Simulation summary

We ran r2SCAN+rVV10 on CO2 in Pnma, no. 62 and found that its volume is 13.5 Å³/atom. In experiments on CO2 (Pa-3), the volume is 14.82 Å³/atom (150 K, diffraction).
When Sn4CGe3 in P3m1, no. 156 (+5.4% shear strain between [0001] and [1-100]) is calculated with HISS, the calculated band gap is 0.00 eV.